We ran PBEsol on Si3C [C2/m] (-1.5% biaxial strain in the (001) plane) (remark: without LO-TO splitting) and found that its highest optical phonon frequency at Γ is 755 cm⁻¹.

When InAl3PSb3 [R3m] is calculated with rSCAN, the hole eff. mass (directional harmonic avg.) is 0.208 mₑ.

We ran HSE12+SOC on Ti3Zn6Si2Ge [C2/m] and found that its calculated band gap is 0.0 eV.

When AlOsCl6 [R-3m] (on the lattice of OsTlCl6) is calculated with PET-OMat-S (machine-learned potential), the highest zone-center phonon frequency of the computed cell is 383.2 cm⁻¹.

When RuSrTeO6 [P312] (at 10 GPa) is calculated with vdW-DF2 (remark: without LO-TO splitting), the highest optical phonon frequency at Γ is 662 cm⁻¹.

We ran r2SCAN on ordered CdSiP0.5Sb0.5As [C2] (+2% uniaxial strain along [010]) and found that its lowest zone-center optical phonon frequency (negative if imaginary) is 50.23 cm⁻¹.

We ran optB86b-vdW on TiS2 [P42/mnm] (at 6 GPa) (remark: without LO-TO splitting) and found that its highest optical phonon frequency at Γ is 436 cm⁻¹.

We ran HSE06 on AlGa4InSb6 [P3m1] (-1.5% uniaxial strain along [11-20]) and found that its calculated band gap is 0.4 eV.

Experiment gives unstrained SrHfO3 (Pnma) a static permittivity of 31 (ceramic, at 1 MHz). When tetragonal strontium hafnate (+1.5% biaxial strain in the (100) plane) is calculated with PBEsol, the static dielectric constant is 42.

When potassium tantalate [Pm-3m] (+2.4% uniaxial strain along [001]) is calculated with PBEsol, the strain energy is 8.993 meV per atom and the σ (uniaxial, tension positive) is 9.145 GPa.

We ran PBEsol on PbAg2MgS4 [P-42m] and found that its bulk elastic modulus is 58 GPa.

We ran optB86b-vdW on Ta3NaAg2O9 [P-3m1] (remark: doubtful) and found that its conduction-band effective mass is 0.42 mₑ.

When Cu3Zr2Si [R-3m] is calculated with r2SCAN, the V/N is 15 A^3/atom.

In the lab, Cu2SiS3 (Cc) shows a band gap of 2.56 eV (powder). When Cu2SiS3 [Imm2] is calculated with PBEsol, the calculated minimum direct band gap is 0.207 eV.

When ordered Sn0.5Si0.5HfO4 [C2/m] is calculated with PET-OMAD-S (machine-learned potential), the bulk elastic modulus is 216 GPa.

When GaZnZr2 [P4/mmm] (on the lattice of Zr2ZnAl) is calculated with r2SCAN, the basal-plane ρλ is 9.203 10⁻¹⁶ Ω m² and the c-axis resistivity scaling figure of merit (ρ_0λ) is 31.99 10⁻¹⁶ Ω m².

When TiAg [Pmma] (+2.4% biaxial strain in the (010) plane) is calculated with r2SCAN (remark: without LO-TO splitting), the highest optical phonon frequency at Γ is 198 cm⁻¹.

We ran PBEsol on Li4KNBr2 [R-3m] and found that its V/N is 18 A^3/atom.

We ran PBEsol on YZrSb2 [C2/m] and found that its calculated band gap is 0.0 eV.

We ran LDA on CoMnLaGe2 [I-4m2] (remark: doubtful: it includes the strain energy of another functional's geometry) and found that its alloy formation enthalpy from the I4/mmm parent compounds LaMn2Ge2 and LaCo2Ge2 is -13.91 meV per atom.

We ran r2SCAN on Cs3Ag2I [P4/mmm] and found that its highest zone-center phonon frequency of the computed cell is 71.39 cm⁻¹.

When Ag3Sc2 [I4/mmm] (at 7.5 GPa) is calculated with HSE06, the electronic DOS in a window of about ±0.2 eV centered on the Fermi energy is 0.458 states/eV per atom.

We ran LDA on SnInPt2 [P4/mmm] and found that its lowest zone-center optical phonon frequency (negative if imaginary) is 23.86 cm⁻¹.

We ran PBEsol on GaSc3Se4Te2 [C2] and found that its V/N is 26 A^3/atom.